{"compound": "CeSb", "space_group": "Fm-3m, #225", "system": "Bi incorporated on the Sb sublattice, on 1 of 16 sublattice sites", "method": "PBEsol", "density of states within about 0.4 eV of the Fermi level [states/eV per atom]": 4.469, "spin polarisation near the Fermi level [%]": 66.78, "net spin moment of the cell [μB]": 12.58, "largest spin moment on one atom [μB]": 0.729}
{"compound": "Rh2Pt3", "space_group": "I4/mmm", "system": "neutral Pt-on-Rh antisite, 45-atom cell", "method": "PBEsol", "density of states within about 0.4 eV of the Fermi level [states/eV per atom]": 1.558}
{"compound": "Heusler NbCo2Al", "space_group": "Fm-3m", "measured": "ordered moment 0.67 μB (for Co)", "method": "MS-B86bl", "density of states within about 0.4 eV of the Fermi level [states/eV per atom]": 0.256, "spin polarisation near the Fermi level [%]": 94.97, "largest spin moment on one atom [μB]": 1.126}
{"compound": "La2Pd3RuGe4", "space_group": "P-4m2", "system": "neutral Ru-on-Pd antisite (5-fold site), 30-atom cell", "method": "HSE12s", "density of states within about 0.4 eV of the Fermi level [states/eV per atom]": 0.390}
{"compound": "Sr2ZrAlO6", "space_group": "I4/mmm, #139", "method": "PBEsol", "density of states within about 0.4 eV of the Fermi level [states/eV per atom]": 0.483}
{"compound": "PtNiGe2", "space_group": "P21/m, #11", "system": "Au incorporated on the Pt sublattice, 25% Au-doped", "method": "HSE06", "density of states within about 0.4 eV of the Fermi level [states/eV per atom]": 0.265}
{"compound": "Rh4CuZnGa2", "space_group": "P4/mmm, #123", "system": "Ag incorporated on the Cu sublattice, on 1 of 4 sublattice sites", "method": "HSE06", "density of states within about 0.4 eV of the Fermi level [states/eV per atom]": 0.362}
{"compound": "ordered Mg0.75Zn0.25Cu2", "space_group": "Cm, #8", "system": "Ag incorporated on the Cu sublattice (site 3 of 4), on 1 of 24 sublattice sites", "method": "LDA", "density of states within about 0.4 eV of the Fermi level [states/eV per atom]": 0.357}
{"compound": "In7N2P2Sb3", "space_group": "R3m, #160", "system": "neutral In vacancy defect (site 1 of 7), 42-site supercell", "method": "r2SCAN", "density of states within about 0.4 eV of the Fermi level [states/eV per atom]": 0.178}
{"compound": "La9In3C2", "space_group": "P-3m1, #164", "method": "vdW-DF-cx", "density of states within about 0.4 eV of the Fermi level [states/eV per atom]": 0.866}
{"compound": "TaSn4S7Se3", "space_group": "P3m1, #156", "system": "In incorporated on the Sn sublattice (site 3 of 4), on 1 of 12 sublattice sites", "method": "HSE06+D3(BJ)", "density of states within about 0.4 eV of the Fermi level [states/eV per atom]": 0.159}
{"compound": "ScRh2Si2", "space_group": "I4/mmm, #139", "system": "Ag incorporated on the Rh sublattice, on 1 of 10 sublattice sites", "method": "TM", "density of states within about 0.4 eV of the Fermi level [states/eV per atom]": 0.468}
{"compound": "AuSnBi", "space_group": "F-43m, #216", "system": "neutral Bi on the Au site, 24-site supercell", "method": "r2SCAN", "density of states within about 0.4 eV of the Fermi level [states/eV per atom]": 0.350}
{"compound": "Mg2CdS2Te", "space_group": "Cm, #8", "method": "PBEsol", "density of states within about 0.4 eV of the Fermi level [states/eV per atom]": 0.111}
{"compound": "Ca2Au3Zn4Sn", "space_group": "P-4m2, #115", "method": "r²SCAN+rVV10", "density of states within about 0.4 eV of the Fermi level [states/eV per atom]": 0.379}
{"compound": "La2Ni3Ga2", "space_group": "P21/m, #11", "system": "Al incorporated on the Ga sublattice, on 1 of 8 sublattice sites", "method": "r²SCAN+SOC", "density of states within about 0.4 eV of the Fermi level [states/eV per atom]": 0.652}
{"compound": "Ca3PtZn3", "space_group": "P-1, #2", "system": "Cu incorporated on the Pt sublattice, on 1 of 4 sublattice sites", "method": "PBEsol", "density of states within about 0.4 eV of the Fermi level [states/eV per atom]": 0.618}
{"compound": "Ge9C", "space_group": "Cm, #8", "method": "PBEsol", "density of states within about 0.4 eV of the Fermi level [states/eV per atom]": 0.082}
{"compound": "InN", "space_group": "I4/mmm, #139", "system": "neutral N vacancy defect, biaxial ε∥ = -2.4% on (001), 32 atoms/cell", "method": "PBEsol", "density of states within about 0.4 eV of the Fermi level [states/eV per atom]": 0.133}
{"compound": "YNi11Si", "space_group": "C2/m", "system": "neutral N interstitial, 26-atom cell", "method": "r2SCAN", "density of states within about 0.4 eV of the Fermi level [states/eV per atom]": 1.008, "spin polarisation near the Fermi level [%]": -53.13, "net spin moment of the cell [μB]": 9.583, "largest spin moment on one atom [μB]": 0.667}
{"compound": "ScFeAl5", "space_group": "P4/mmm, #123", "system": "neutral Al vacancy defect (11-fold site), 28-site supercell", "method": "LDA", "remark": "doubtful: the average over energy may be far from the value at the Fermi level itself, and can even change the other way", "density of states within about 0.4 eV of the Fermi level [states/eV per atom]": 0.492}
{"compound": "Ca2Pt4ZnSn3", "space_group": "P-4m2, #115", "system": "neutral Sn vacancy defect (4-fold site), 30-site supercell", "method": "PBEsol", "density of states within about 0.4 eV of the Fermi level [states/eV per atom]": 0.471}
{"compound": "CaMg11Pd", "space_group": "C2/m, #12", "system": "Cd incorporated on the Mg sublattice (next to 10 Mg), 4.55% Cd-doped", "method": "HSE06", "density of states within about 0.4 eV of the Fermi level [states/eV per atom]": 0.409}
{"compound": "Hf3NbS8", "space_group": "P-3m1, #164", "system": "neutral interstitial Nb, 36-site supercell", "method": "rev-vdW-DF2", "remark": "doubtful: the cells may differ in a second way, such as a distortion that only some of them made, so their differences needn't come from the stated change", "density of states within about 0.4 eV of the Fermi level [states/eV per atom]": 0.183}
{"compound": "HfZr9Ga6O2", "space_group": "P1, #1", "system": "pair in the far arrangement", "method": "r²SCAN+SOC", "density of states within about 0.4 eV of the Fermi level [states/eV per atom]": 0.541}
{"compound": "gamma-Nb4N3", "space_group": "I4/mmm", "system": "Mn substituting for Nb (5-fold site), 1 in 20", "method": "PBEsol", "density of states within about 0.4 eV of the Fermi level [states/eV per atom]": 0.429, "spin polarisation near the Fermi level [%]": 3.32, "net spin moment of the cell [μB]": 3.068, "largest spin moment on one atom [μB]": 3.073}
{"compound": "Ta2NbWS8", "space_group": "P-6m2", "system": "neutral Nb-on-Ta antisite, 36-atom cell", "method": "rVV10", "density of states within about 0.4 eV of the Fermi level [states/eV per atom]": 0.521}
{"compound": "La2Ir3Ni", "space_group": "R-3m", "method": "N12", "density of states within about 0.4 eV of the Fermi level [states/eV per atom]": 0.714}
{"compound": "Pt5Ag6", "space_group": "Cm", "system": "neutral Pt vacancy (next to 7 Ag and 5 Pt), 33-atom cell", "method": "PBEsol", "density of states within about 0.4 eV of the Fermi level [states/eV per atom]": 0.584}
{"compound": "CaCu2Si", "space_group": "P63/mmc, #194", "system": "Pt incorporated on the Cu sublattice, on 1 of 16 sublattice sites", "method": "HSE12s", "density of states within about 0.4 eV of the Fermi level [states/eV per atom]": 0.274}
{"compound": "LaVN2", "space_group": "P31, #144", "system": "O incorporated on the N sublattice, on 1 of 18 sublattice sites", "method": "LDA", "density of states within about 0.4 eV of the Fermi level [states/eV per atom]": 0.611}
{"compound": "Hf3NbN4", "space_group": "R-3m", "system": "Ta substituting for Nb, 1 in 4", "method": "HISS", "density of states within about 0.4 eV of the Fermi level [states/eV per atom]": 0.253}